Calculated properties

* Ga4Al3BN4As4 (P3m1): revPBE DOS near E$_F$ (about ±0.4 eV) 0.116 states/eV per atom
* HfTiSe2Te2 (Pm), Cl substituting for Te (next to 1 Hf and 2 Ti), 1 in 8: rev-vdW-DF2 DOS near E$_F$ (about ±0.4 eV) 0.450 states/eV per atom
* CrMoN2 (P63/mmc), neutral Cr vacancy, 32-atom cell: LDA DOS near E$_F$ (about ±0.4 eV) 0.528 states/eV per atom, spin polarisation in the vicinity of the Fermi level 5.79 %, net spin magnetisation per cell 3.761 μB, largest single-site spin moment (m$_{max}$) 1.087 μB
* Pt$_2$Al$_3$ (P$\bar{3}$m1, #164), (0001) biaxial strain, ε$_∥$ = -0.8%: RPBE DOS near E$_F$ (about ±0.4 eV) 0.185 states/eV per atom
* NbW$_3$S$_7$Se (Pm, #6), neutral S-site vacancy (VS) (site 7 of 7), supercell of 24 atoms: PBE+D3(BJ) DOS near E$_F$ (about ±0.4 eV) 0.214 states/eV per atom
* AlB2-type TaB$_2$ (P6/mmm, #191), Pb on the Ta site (PbTa), 1-in-8 replacement: WC DOS near E$_F$ (about ±0.4 eV) 0.370 states/eV per atom
* B2 NiMn, Ag on the Ni site (AgNi), 1-in-16 replacement: r2SCAN DOS near E$_F$ (about ±0.4 eV) 0.500 states/eV per atom, spin polarisation in the vicinity of the Fermi level -38.04 %, net spin magnetisation per cell 74.05 μB, largest single-site spin moment (m$_{max}$) 3.687 μB
* fluorite-type CoSi$_2$ (Fm$\bar{3}$m, #225): LDA DOS near E$_F$ (about ±0.4 eV) 0.339 states/eV per atom
* PdPtTe$_2$ (P$\bar{3}$m1, #164): PBE DOS near E$_F$ (about ±0.4 eV) 0.494 states/eV per atom
* In$_4$PAsSb$_2$ (Cm, #8), Si on the Sb site (SiSb) (site 2 of 2), +3% biaxial strain in the (001) plane (indexed on the ordered cell), 12.5% Si doping: r2SCAN DOS near E$_F$ (about ±0.4 eV) 0.117 states/eV per atom
* TiSnSe$_4$, free-standing 2D crystal: PBEsol DOS near E$_F$ (about ±0.4 eV) 0.290 states/eV per atom
* Hf2TiC3 (P2/m), V substituting for Ti, 1 in 4: r2SCAN DOS near E$_F$ (about ±0.4 eV) 0.179 states/eV per atom
* ordered Sn$_{0.5}$Ge$_{0.25}$Si$_{0.25}$ (R3m, #160), Sb on the Sn site (SbSn) (next to 1 Ge and 3 Si), Sb doping level: 6.25%: SCAN DOS near E$_F$ (about ±0.4 eV) 0.175 states/eV per atom
* bcc V: PBEsol DOS near E$_F$ (about ±0.4 eV) 1.574 states/eV per atom, direction-averaged Drude plasma frequency 8.431 eV, ρ$_{0λ}$ averaged over transport directions 3.364 10⁻¹⁶ Ω m²; vs experiment: plasma energy = 5.16 eV (Drude fit by eye to infrared optical constants)
* PdSe2 (Pa-3), neutral Pd vacancy, 24-atom cell: revPBE DOS near E$_F$ (about ±0.4 eV) 0.563 states/eV per atom
* W$_3$CrMo$_2$N$_6$ (R3, #146): PBEsol DOS near E$_F$ (about ±0.4 eV) 0.537 states/eV per atom